First-principles data

r2SCAN+rVV10 gives trigonal MgCd3SSe3 [P3m1] (under biaxial strain of -1.5% in the (0001) plane) a volume per atom of 26.6 Å^3/atom.

DFT-HSE06 predicts that tetragonal lead tungsten oxide (PbWO4) [I4_1/amd] has a volume per atom of 17.6 Å^3/atom. When PbWO4 (I41/a) is measured, the volume is 14.81 Å³/atom (290 K, diffraction).

DFT-r2SCAN predicts that monoclinic NbW4Mo2 intermetallic [Cm] (under biaxial strain of +3% in the (001) plane) has a volume per atom of 16.7 Å^3/atom.

PET-MAD-S 1.6 (machine-learned potential) predicts that monoclinic SnGeSe2 [C2/m] (-2% uniaxial strain parallel to [0001]) has a volume per atom of 24.7 Å^3/atom.

DFT-PBEsol gives monoclinic Ba4PtOI2 [P2/m] a volume per atom of 33.3 Å^3/atom.

DFT-PBEsol predicts that rhombohedral silver lead molybdenum oxide (Ag2PbMo2O8) [R-3m] has a volume per atom of 14.9 Å^3/atom.

rev-vdW-DF2 gives GeSnO2Br2 [P4mm] a volume per atom of 18.5 Å^3/atom.

DFT-HSE06 predicts that orthorhombic potassium silver oxide (KAgO2) [Pmmm] has a volume per atom of 16.1 Å^3/atom.

HSE03+SOC gives IrGa2Al6 [P-62m] a volume per atom of 16.6 Å^3/atom.

DFT-HSE06 gives monoclinic Rb3NbSe3Te [Cm] (Cm-type order, 53% pairs of dissimilar atoms) a volume per atom of 38.6 Å^3/atom.

DFT-r2SCAN predicts that trigonal Ba2AlGaSn2H2 [P3m1] has a volume per atom of 24.4 Å^3/atom.

DFT-PBEsol predicts that UNCl [P4/nmm] (+3% uniaxial strain along [001]) has a volume per atom of 17.2 Å^3/atom. Experimentally, unstrained UNCl (P4/nmm) has a volume of 17.97 Å³/atom (diffraction).

r2SCAN+rVV10 predicts that tetragonal Mg2Ge5ZnO8 [P4mm] (under an applied pressure of 0.5 GPa) has a volume per atom of 13.4 Å^3/atom.

PET-MAD-S 1.6 (machine-learned potential) gives tetragonal calcium copper zinc selenide (CaCuZn2Se4) [I-42m] (+2.4% uniaxial strain parallel to [110]) a volume per atom of 25.0 Å^3/atom.

SevenNet-l3i5 (machine-learned potential) gives Ba4Hf3RuO12 [P4/mmm] a volume per atom of 14.5 Å^3/atom.

DFT-PBEsol predicts that CaIrO3-type MgGeO3 (under biaxial strain of -1% in the (001) plane) has a volume per atom of 9.1 Å^3/atom. Experimentally, unstrained MgGeO3 (C2/c) has a volume of 10.88 Å³/atom (293 K, diffraction).

PET-OMat-S (machine-learned potential) predicts that Pt2Ni2Ge3Si [Pm] has a volume per atom of 15.0 Å^3/atom.

HSE06+D3(BJ) gives triclinic C2H7N3Se2 [P-1] a volume per atom of 10.3 Å^3/atom.

DFT-PBEsol predicts that TiCo6Si5 [Cmmm] (at 1.5 GPa) has a volume per atom of 10.6 Å^3/atom.

DFT-PBEsol predicts that tetragonal Hf4MoWPb2 intermetallic [P4/mmm] (under biaxial strain of +2% in the (100) plane) has a volume per atom of 20.3 Å^3/atom.

DFT-PBEsol predicts that monoclinic CuGe2Sb3 [Cc] (under an applied pressure of 1 GPa) has a volume per atom of 26.8 Å^3/atom.

MACE-MPA-0 (machine-learned potential) predicts that hexagonal osmium boride (Os2B3) [P6_3/mmc] has a volume per atom of 9.5 Å^3/atom.

DFT-PBEsol predicts that TiTa2Fe3 [P4/mmm] has a volume per atom of 13.4 Å^3/atom.

DFT-r2SCAN predicts that hexagonal beryllium selenide (BeSe) [P6_3/mmc] has a volume per atom of 14.8 Å^3/atom.

MACE-MPA-0 (machine-learned potential) gives trigonal Mg6Co2Ag intermetallic [P-3m1] a volume per atom of 17.4 Å^3/atom.

rev-vdW-DF2 gives trigonal niobium vanadium tin selenide (Nb2VSnSe8) [P3m1] a volume per atom of 22.7 Å^3/atom.

DFT (LDA) predicts that trigonal molybdenum titanium sulfide (Mo2TiS6) [P-31m] has a volume per atom of 16.6 Å^3/atom.

DFT-HSE06 predicts that trigonal barium nickel silver silicide (Ba2NiAg3Si2) [P3m1] (under an applied pressure of 2 GPa) has a volume per atom of 23.3 Å^3/atom.

rev-vdW-DF2 predicts that orthorhombic lutetium selenide (LuSe5) [Cmcm] (under an applied pressure of 4.5 GPa) has a volume per atom of 23.6 Å^3/atom.

DFT-PBEsol predicts that PdGaBr6 [P-1] has a volume per atom of 25.2 Å^3/atom.

WC predicts that trigonal InAlPSb [P3m1] has a volume per atom of 27.1 Å^3/atom.

DFT-HSE06 predicts that Mo2IrCu2Pt3 [Pmm2] has a volume per atom of 14.3 Å^3/atom.